First-principles data

perovskite O₃TiY (space group Pnma), ruthenium dopant on a titanium site, on 1 of 8 sublattice sites by GAM → computed widest gap near the Fermi level 0.357 eV, computed gap between filled and empty levels 0.000 eV [measured: undoped O3TiY (perovskite, Pnma): band gap = 1.0 eV (Mott insulator)]
hexagonal lithium peroxide (space group P6₃/mmc), iron dopant on a lithium site (site 1 of 2), on 1 of 36 sublattice sites by optB88-vdW → computed widest gap near the Fermi level 0.554 eV, computed gap between filled and empty levels 0.000 eV [measured: undoped LiO (P63/mmc): optical gap = 3.0 eV (powder, 295 K, UV/Vis diffuse reflectance)]
trirutile Cr₂O₆W by HSE (remark: not the ground state) → computed widest gap near the Fermi level 2.293 eV, computed gap between filled and empty levels 2.293 eV, largest spin moment on one atom 2.594 μB [measured: ordered moment = 2.14 μB (for Cr, 4.2 K)]
Cl₂H₂MnO (space group Pnma) by CAM-B3LYP → computed widest gap near the Fermi level 7.859 eV, computed gap between filled and empty levels 7.859 eV, largest spin moment on one atom 4.388 μB
NaGeSbO5 (space group C2/c) by r2SCANh → computed widest gap near the Fermi level 3.926 eV, computed gap between filled and empty levels 3.926 eV
Ba₃La₄O₉ (space group R3), yttrium dopant on a lanthanum site (site 4 of 4), on 1 of 8 sublattice sites by DSH → computed widest gap near the Fermi level 5.768 eV, computed gap between filled and empty levels 5.768 eV
Ba₃O₉SrTa₂ (space group P-3m1), carbon dopant on an oxygen site (6-fold site), 11.1% C doping by M06-SX → computed widest gap near the Fermi level 1.626 eV, computed gap between filled and empty levels 1.626 eV, net spin moment of the cell 2 μB
Ba2NH (space group R3m), O substituting for N, 1 in 7 by GGA-PBEsol (remark: doubtful: the moment doesn't fit the electron count, so bands are partly filled on this k-mesh) → computed widest gap near the Fermi level 1.309 eV, computed gap between filled and empty levels 0.000 eV
Pb6SSe3Te2 (space group P4mm), neutral S-on-Se antisite (site 3 of 3), 24-atom cell by DD-RSH-CAM+SOC → computed widest gap near the Fermi level 0.296 eV, computed gap between filled and empty levels 0.296 eV
portlandite CaH₂O₂, neutral native calcium interstitial, supercell of 45 atoms by RS-DDH → computed widest gap near the Fermi level 5.509 eV, computed gap between filled and empty levels 2.540 eV
tantala (space group Cmmm), chromium dopant on a tantalum site, on 1 of 8 sublattice sites by r2SCAN+rVV10 → computed widest gap near the Fermi level 1.191 eV, computed gap between filled and empty levels 1.191 eV [measured: undoped Ta2O5 (phase not stated): band gap = 4.0 eV]
GeSi3C3Sn (space group C2), N substituting for C (site 4 of 4), 1 in 12 by HSE → computed widest gap near the Fermi level 0.578 eV, computed gap between filled and empty levels 0.000 eV
CaV2O5 (space group P21/m) by evGW@r2SCAN (remark: doubtful) → computed widest gap near the Fermi level 3.769 eV
Cd₂HgTe₃ (space group P3m1), zinc dopant on a cadmium site (site 4 of 4), on 1 of 12 sublattice sites by HSE → computed widest gap near the Fermi level 0.785 eV, computed gap between filled and empty levels 0.785 eV
CdHg5S6 (space group P1), Ag substituting for Cd, 1 in 4 by r2SCAN+D3(BJ) → computed widest gap near the Fermi level 1.132 eV, computed gap between filled and empty levels 0.142 eV
velikite (Cu₂HgS₄Sn) by HSE → computed widest gap near the Fermi level 0.730 eV, computed gap between filled and empty levels 0.730 eV [measured: band gap = 0.83 eV (powder, UV/Vis/NIR diffuse reflectance)]
2H-indium arsenide, zinc dopant on an indium site, on 1 of 24 sublattice sites by HSE → computed widest gap near the Fermi level 0.491 eV, computed gap between filled and empty levels 0.000 eV [measured: InAs (wurtzite, P63mc): band gap = 0.44 eV (nanostructure, 300 K, polarized photocurrent spectroscopy)]
AgAlSSe (space group I212121), Mg substituting for Al, 1 in 8 by vdW-DF-cx → computed widest gap near the Fermi level 1.740 eV, computed gap between filled and empty levels 0.000 eV
tribarium tungstate (space group C2/m), rubidium dopant on a barium site (5-fold site), on 1 of 12 sublattice sites by HSE → computed widest gap near the Fermi level 3.403 eV, computed gap between filled and empty levels 0.281 eV, net spin moment of the cell 1 μB, largest spin moment on one atom 0.337 μB
Ge₄SeTe₃ (space group Pm), bromine dopant on a selenium site, on 1 of 4 sublattice sites by HSE → computed widest gap near the Fermi level 0.573 eV, computed gap between filled and empty levels 0.000 eV
CaTiF6 (space group R-3), Ta substituting for Ti, 1 in 4 by DD-PBE0 → computed widest gap near the Fermi level 7.752 eV, computed gap between filled and empty levels 2.445 eV, largest spin moment on one atom 0.808 μB
Al₂CoS₄ (space group I4₁/amd), phosphorus dopant on a sulfur site, on 1 of 16 sublattice sites by HSE (remark: not the ground state) → computed widest gap near the Fermi level 0.960 eV, computed gap between filled and empty levels 0.000 eV, net spin moment of the cell 11 μB, largest spin moment on one atom 2.558 μB
Cu₂O₈Sr₅ (space group I4/mmm), neutral strontium-site vacancy (site 1 of 2), supercell of 45 atoms by DD-RSH-CAM (remark: doubtful) → computed widest gap near the Fermi level 1.427 eV
AgGaO₄Zn₂ (space group I-42m), magnesium dopant on a silver site, on 1 of 4 sublattice sites by HSE → computed widest gap near the Fermi level 1.337 eV, computed gap between filled and empty levels 0.000 eV
potassium tetrafluorozincate (space group I4/mmm), oxygen dopant on a fluorine site (6-fold site), on 1 of 20 sublattice sites by HSE → computed widest gap near the Fermi level 3.221 eV, computed gap between filled and empty levels 3.221 eV, net spin moment of the cell 1 μB, largest spin moment on one atom 0.854 μB
alpha-rubidium azide, potassium dopant on a rubidium site, on 1 of 8 sublattice sites by DD-RSH-CAM → computed widest gap near the Fermi level 7.779 eV, computed gap between filled and empty levels 7.779 eV
BaGaAlS4 (space group P4/nbm), neutral Ga interstitial, 28-atom cell by HSE → computed widest gap near the Fermi level 2.787 eV, computed gap between filled and empty levels 0.412 eV, net spin moment of the cell 1 μB, largest spin moment on one atom 0.436 μB
orthorhombic perovskite zinc metagermanate, boron dopant on a germanium site, on 1 of 8 sublattice sites by LDA → computed widest gap near the Fermi level 0.785 eV, computed gap between filled and empty levels 0.785 eV
AuLaSSrTe₂ (space group Cmcm), sodium dopant on a strontium site, on 1 of 6 sublattice sites by HSE (remark: doubtful: the cells may differ in a second way, such as a distortion that only some of them made, so their differences needn't come from the stated change) → computed widest gap near the Fermi level 1.372 eV, computed gap between filled and empty levels 0.000 eV
manganese tetrachloride (space group C2/c) by rVV10 → computed widest gap near the Fermi level 1.024 eV, computed gap between filled and empty levels 1.024 eV
wurtzite-stannite Cu2ZnGeS4 (space group Pmn21), Pb substituting for Cu, 1 in 8 by SOGGA → computed widest gap near the Fermi level 0.520 eV, computed gap between filled and empty levels 0.000 eV [measured: undoped Cu2ZnGeS4 (orthorhombic, Pmn21): band gap = 2.1 eV]
Cd4Hg3S5Se2 (space group Cm) by HSE → computed widest gap near the Fermi level 0.720 eV, computed gap between filled and empty levels 0.720 eV